Computed values

tungsten oxide (WO3) (Cmcm, #63), ε_[100] = -1%, uniaxial by MACE-MPA-0 (machine-learned potential) → volume per atom 14.4 Å^3/atom; vs observed: unstrained WO3 (P21/c): volume = 13.24 Å³/atom (diffraction)
face-centered cubic Mo by MS2 → density of electronic states g(E) within roughly 0.2 eV on either side of the Fermi level 1.196 states/eV per atom, ⟨vF⟩ 5.437 10⁵ m/s
GeSi7 (R3) by GFN1-xTB (tight binding) → density of electronic states g(E) within roughly 0.2 eV on either side of the Fermi level 0.115 states/eV per atom
h-BN (P6_3/mmc, #194) by DFT-r2SCAN (remark: doubtful) → directionally averaged hole effective mass (harmonic mean) 1.025 m_0